Simulation summary

compound	space group	case	functional	calculated largest gap near E_F [eV]	calculated energy gap between occupied and unoccupied states [eV]	lab value
CdZn2S3	P3m1	-	optB88-vdW	1.405	1.405	-
AlGaZnO4	Imma, No. 74	-	HSE06	5.118	5.118	-
Al2GaIn2P5	Cm, No. 8	neutral Al self-interstitial (Al(i)), 30-atom cell	PBEsol	0.703	0.000	-
half-Heusler NiScSb	-	-	r²SCAN+rVV10	0.354	0.354	band gap 0.38 eV (Arrhenius fit of resistivity)